Computed values

MEAM (force field) gives a (001)-oriented surface of Pt (Fm-3m) (3.9 Å thin film) a surface energy of 2.25 J/m². In experiments on Pt (Fm-3m), the mean surface energy is 2.49 J/m² (by extrapolating the liquid's surface tension to 0 K).
r²SCAN+rVV10 gives a (11-20)-oriented surface of InCu2Sb (P-6m2) (12.6 Å thin film) a work function of 4.51 eV.
DFT (r2SCAN) predicts that Cu substituting for Ni in MoNiP (P-62m) (1 in 9) (remark: doubtful: it includes the strain energy of another functional's geometry) has a substitution energy of 1.07 eV.
DFT (LDA) gives ε-GaTe (P-6m2) a volume of 28.7 Å³ per atom. Measurements on GaTe (C2/m) find a volume of 29.94 Å³/atom (diffraction).
vdW-DF-cx predicts that a neutral C-on-Al antisite (4-fold site) in rhombohedral Al4C3 (R-3m) (under -1.5% of biaxial strain in the (0001) plane, 28-atom cell, C-rich) (remark: doubtful: it includes the strain energy of another functional's geometry) has a formation energy of 5.20 eV.
HSE06@PBE gives a sheet of SnGeSe2 (P2_1/m) (layer count 3) (remark: doubtful: the step to a band edge, which was taken from another method's bands, may not hold here) a computed smallest direct gap of 1.373 eV.
MACE-MPA-0+D3(BJ) (machine-learned potential) gives the (001) surface of SnGeO4 (P21/c) (7.7 Å film) a surface energy of 1.64 J/m².
DFT (r2SCAN) predicts that Mg5Se2Te3 (C2/m) has a lattice constant a of 12.84 Å, a lattice constant b of 5.778 Å, a lattice constant c of 9.099 Å, a density of 4.592 g/cm³, a mean distance to the nearest neighbour of 2.783 Å and a β of the conventional cell of 134.8 °.
DFT (LDA) gives a (110)-oriented surface of L10 NiFe (5.2 Å thin film) a density of states within about 0.2 eV of the Fermi level of 0.985 states/eV per atom, a spin polarisation near the Fermi level of -64.65 % and a largest spin moment on one atom of 2.952 μB.
rev-vdW-DF2 gives a sheet of α-GeSe (layer count 3) (remark: doubtful) a cleavage energy of 0.46 J/m².
DFT-PBE gives Si-site B (B_Si) (site 2 of 2) in GeSi3O8 (P-4) (1 in every 6 substituted) (remark: doubtful: it includes the strain energy of another functional's geometry) a substitution energy of 4.31 eV.
DFT (r2SCAN) predicts that the (010) surface of TiSi (Cmmm) (6.2 Å film) has a density of states within about 0.2 eV of the Fermi level of 0.700 states/eV per atom.
HSE06@PBE predicts that a neutral Ge vacancy (4-fold site) in gamma-Ge3N4 (Fd-3m) (28-atom cell) has a computed gap between filled and empty levels of 1.280 eV.
DFT (LDA) predicts that YCl (R-3m) has a formation energy of -1.67 eV per atom.
r²SCAN+D3(BJ)-ATM predicts that a neutral Zn vacancy (V_Zn) (site 1 of 4) in MgZn2S3 (Cm) (simulation box of 36 atoms) has a computed widest gap near the Fermi level of 2.435 eV and a computed gap between filled and empty levels of 0.000 eV.
DFT-PBEsol predicts that a neutral Li vacancy (V_Li) in LiHg3 (P6_3/mmc) (in-plane strain: +1.2% biaxial, plane: (0001), cell size: 24 atoms, μ_Hg at the Hg-rich limit) has a formation energy of 0.14 eV.
hybrid DFT (HSE06) predicts that a sheet of ZrTiSn2S8 has a computed band gap of 0.97 eV.
PET-OMAD-S+D3(BJ) (machine-learned potential) predicts that InGaAlN3 (P2_1) has a lowest optical phonon at the zone centre (negative if imaginary) of 117.1 cm⁻¹.
SevenNet-0 (machine-learned potential) gives Si-site Ge (Ge_Si) in Ta2Si (I4/mcm) (1 in every 8 substituted) a substitution energy of 0.76 eV.
HSE06@PBE predicts that the (11-20) surface of AlBNP (P3m1) (9.5 Å film) has a computed smallest direct gap of 2.408 eV.
DFT-PBE predicts that a (111)-oriented surface of L12 ScAl3 (14.1 Å thin film) has a work function of 4.57 eV.
SCAN predicts that a sheet of BP (P63/mmc) (2 layers) has an ionization energy of 5.38 eV.
DFT-PBEsol predicts that In2Ga2AlSb5 (R3m) (remark: doubtful: it includes the strain energy of another functional's geometry) has a formation energy of -0.08 eV per atom.
DFT (r2SCAN) gives Al4PAsSb2 (Cm) a lattice constant a of 13.83 Å, a lattice constant b of 4.153 Å, a lattice constant c of 7.192 Å, a density of 3.734 g/cm³, a mean distance to the nearest neighbour of 2.475 Å and a β of the conventional cell of 99.99 °.